Computed values

Crystal; Space group; expt.; Theory; Atomic volume [Å³/atom]
MgMoN2; P63/mmc; volume = 9.68 Å³/atom (298 K, diffraction); optPBE-vdW; 10
Ga4AlSb5; I-4m2; -; optB88-vdW; 30
YNi2Zn; R-3m; -; TPSS; 16
TiCoIrAl; Pmmm; -; r2SCAN; 13